Hf₇CaSrO₁₆ [R3, rhombohedral] by r²SCAN → volume 12.4 Å³/atom
(411)-oriented Ca₃NCl₃ surface [I4₁32, cubic] by r²SCAN → γ_surf 0.44 J/m²
BaBi2O6 [P-31m] by r²SCAN → formation energy per atom -1.50 eV per atom
ZnCuAgSiTe₄ [I4̄, tetragonal] by r²SCAN+rVV10 → B0 55 GPa
(001)-oriented Rh₃Zr₂Ca surface [P4/mmm, tetragonal] by r²SCAN → r2SCAN molecular adsorption energy of H₂O -0.78 eV
In₅Cu₃La₂ [Ibam, orthorhombic], face: (1 0 0) by r²SCAN → (100) surface energy (lowest-energy termination) 0.90 J/m², work function Φ of the (100) surface (lowest-energy termination) 3.52 eV
Ruddlesden-Popper Hf₂Sr₃O₇ [Cmc2₁, orthorhombic] by r²SCAN → formation energy per atom -3.53 eV per atom
(112̄1)-oriented CdSc₆Te₂ surface [P6̄2m, hexagonal] by r²SCAN+rVV10 → γ_surf 1.21 J/m²
Y₂SrSe₄ [Pnma, orthorhombic] by HSE → magnetic moment per atom 0.00 μB/atom
La3AlSn3 [C2/m] by r²SCAN+rVV10 → B0 62 GPa
(001)-oriented ZrCa₂O₄ surface [Pbca, orthorhombic] by r²SCAN → ionization energy 4.87 eV
TaLaSi₃ [P6₃/mmc, hexagonal] by r²SCAN → volume 19.4 Å³/atom
Na4Ti5O12 [P-3] by r²SCAN → volume 11.1 Å³/atom [expt.: Na4Ti5O12 (P3): volume = 11.15 Å³/atom (295 K, diffraction)]
MgAg₂GeTe₄ [I4̄, tetragonal], carriers: holes by HSE06 with spin-orbit coupling where it matters, at 300 K → HSE06 hole DOS mass 0.50 m_0
CoCrHf [Amm2, orthorhombic] by r²SCAN → formation energy per atom -0.08 eV per atom
InZn₄Sm₅ [P4/mmm, tetragonal] by r²SCAN → theoretical density 7.63 g/cm^3, formation energy with respect to competing phases 4 meV per atom, DOS(EF) 0.83 per eV per atom
BaAlBO4 [Cm] by r²SCAN → O vacancy formation energy E_vac at the surface 5.52 eV
(130)-oriented AuZr₃S surface [Cmcm, orthorhombic] by r²SCAN+rVV10 → γ_surf 1.42 J/m²
ReTe8Se7O32 [P1] by r²SCAN (remark: the magnetic order is undecided) → magnetic moment per atom 0.02 μB/atom
Cu₁₀Hf₇ [Cmce, orthorhombic] by r²SCAN → theoretical density 11.77 g/cm^3, formation energy with respect to competing phases -25 meV per atom, E_coh per atom 5.10 eV per atom, DOS(EF) 0.57 per eV per atom
AgSrSF [P4/nmm, tetragonal] by r²SCAN+rVV10 → magnetic moment per atom 0.00 μB/atom
Hf5ZrN4 [C2/m] by r²SCAN → modulus of rigidity 108 GPa, tensile modulus 278 GPa
Au₄Zr [Pnma, orthorhombic], neutral v_Zr, Zr-rich growth conditions by r²SCAN → energy of formation 3.06 eV
CuHg3Se4 [I-42m] by r²SCAN+rVV10 → theoretical density 7.75 g/cm^3, formation energy with respect to competing phases 42 meV per atom, E_coh per atom 2.34 eV per atom, DOS(EF) 0.41 per eV per atom